[GGA-PBEsol] Ga4ScTi2 (I4/mmm): room-temperature resistivity = 31.7 μΩ·cm
[DD-RSH-CAM] HOF (P212121), at 4 GPa: theoretical band-gap energy = 11.50 eV
[GGA-PBEsol] NiPd (R-3m), on the lattice of NiCu: net spin moment = 0.45 μB per atom
[GGA-PBEsol] Nb2TaV2 (Cmcm): mean density of states in a window of roughly ±0.4 eV centred on E_F = 1.512 states/eV per atom, Γ-point frequency of the computational cell's topmost phonon branch = 239.0 cm^-1, enthalpy of mixing ΔH_mix from the I4/mmm end members Ta3V2 and Nb3V2 = 4.968 meV/atom
[SevenNet-0+D3(BJ) (machine-learned potential)] CsRbAgSb (P21/m) (remark: doubtful: it relaxed to a cell whose proportions differ from the given one's by over 8%): lowest zone-center optical phonon frequency (negative if imaginary) = 41.17 cm^-1
[rVV10] ReSSe3Ti (P3m1): mean density of states in a window of roughly ±0.2 eV centred on E_F = 0.679 states/eV per atom, degree of spin polarisation around E_F = 56.70 %, VRH shear modulus G = 12.63 GPa, modulus of elasticity (Hill average) = 34.35 GPa, single-crystal elastic constant C11 = 72.94 GPa, single-crystal elastic constant C12 = 55.32 GPa
[HSE12s] Ca3Pt4Zn (I4/mmm): mean density of states in a window of roughly ±0.2 eV centred on E_F = 0.264 states/eV per atom
[r2SCAN+SOC] RuSi2Zr2 (Immm), -1% uniaxial strain along [001]: mean density of states in a window of roughly ±0.2 eV centred on E_F = 0.518 states/eV per atom, energy relative to the unstrained structure = 1.512 meV/atom, stress along the uniaxial loading direction (positive for tension) = -2.929 GPa
[HSE] BaInZn (C2/m): E_form = -0.37 eV atom⁻¹
[GGA-PBEsol] MgLaNS (P4/mmm): lowest zone-center optical phonon frequency (negative if imaginary) = -334.8 cm^-1
[r²SCAN] GaN (R3m), +0.8% biaxial strain in the (0001) plane: volume per atom = 11.5 A^3/atom; vs observed: unstrained GaN (P63mc): volume = 11.52 Å³/atom (diffraction)
[GGA-PBEsol] Ag3BCa (P-6m2): E_form = 0.24 eV atom⁻¹
[GGA-PBEsol] monoclinic O3W (P2_1/c), +2% uniaxial strain along [010] (remark: doubtful: the cells may differ in a second way, such as a distortion that only some of them made, so their differences needn't come from the stated change): lowest zone-center optical phonon frequency (negative if imaginary) = 30.12 cm^-1
[r²SCAN] CuO6Sc3 (P-1), -1.5% biaxial strain in the (010) plane: volume per atom = 10.6 A^3/atom
[PET-OMat-S (machine-learned potential)] Mn6AlGaN2 (Fm-3m): bulk modulus K = 173 GPa
[r²SCAN] Al3As2P (I-4m2), -0.8% biaxial strain in the (110) plane (remark: without LO-TO splitting): highest optical phonon frequency at Γ = 437 cm^-1